Computed values

Q: What does PBE0 give for Zn4InGaO7 (P63/mmc) ((11-20) biaxial strain, ε_∥ = -3.6%, ε_⊥ = 0)?
A: The calculated E_g is 3.72 eV.
Experiment gives Zn4InGaO7 (amorphous) an optical gap of 2.85 eV (298 K, nominal target composition, film Zn content differs, Tauc plot).

Task: estimate the DFT (PBEsol) result for Ba3SrCd2Sb4 (Cm).
Answer: hole eff. mass (directional harmonic avg.) 0.215 m₀, Voigt–Reuss–Hill shear modulus 18.33 GPa, VRH Young's modulus 46.40 GPa, largest normal-mode wavenumber at the simulation cell's Brillouin-zone center 145.0 cm⁻¹, mixing energy relative to Ba2CdSb2 and Sr2CdSb2 in the Cmc21 structure -8.576 meV/atom and Voigt-Reuss-Hill Poisson ratio ν_VRH 0.266

Q: What does DFT (PBEsol) give for AlGa2PAs2 (I-4m2) (ε_[100] = +3%, uniaxial) (remark: doubtful)?
A: The ⟨ε_∞⟩ is 11.46 and the directionally averaged long-wavelength refractive index is 3.385.

Q: What does HSEsol give for SrCaAlGa (F-43m)?
A: The DOS near E_F (about ±0.2 eV) is 0.406 states/eV per atom, the average v_F is 5.673 10⁵ m/s, the Voigt–Reuss–Hill shear modulus is 25.18 GPa, the VRH Young's modulus is 61.28 GPa, the C11 is 52.38 GPa and the C12 is 27.90 GPa.

Q: What does DFT (PBEsol) give for Y3RhGa3Si2 (P-62m)?
A: The DOS near E_F (about ±0.2 eV) is 0.256 states/eV per atom, the Voigt–Reuss–Hill shear modulus is 71.47 GPa, the VRH Young's modulus is 174.8 GPa, the C11 is 175.2 GPa, the C12 is 58.70 GPa and the C13 is 70.58 GPa.

Task: estimate the r2SCAN meta-GGA result for Ni2Ga2Sn (P-3m1) ((0001) biaxial strain, ε = -3%).
Answer: mean atomic volume 14.7 Å³/atom

Task: estimate the SevenNet-l3i5 (machine-learned potential) result for paratellurite (TeO2) ((110) biaxial strain, ε = -3%).
Answer: mean atomic volume 14.8 Å³/atom
Experimentally, unstrained TeO2 (P41212) has a volume of 14.70 Å³/atom (diffraction).

Q: What does GAM give for SrGa2O4 (P21)?
A: The heat of formation is -2.06 eV/atom.